Computed values

Crystal; Symmetry; System; Method; Result; experiment
La3PbTe4; Pm-3m; -; DFT-LDA; E_form -1.3 eV/atom; -
zinc-blende AlP; F-43m; +1.5% biaxial strain in the (001) plane; DFT (PBEsol); "hole effective mass mh* harmonically averaged over directions 0.334 m_e; ΔE vs. the undeformed cell 3.499 meV atom⁻¹; mean in-plane stress σ∥ (positive = tensile) 1.801 GPa"; -
antifluorite Rb2Se; Fm-3m; -1.5% equibiaxial strain in (001); DFT (PBEsol); mean atomic volume 41 A^3/atom; unstrained Rb2Se (Fm-3m): volume 42.97 Å³/atom (diffraction)
Hf2TaC3; P-3m1; -; r2SCAN meta-GGA; K0 277 GPa; -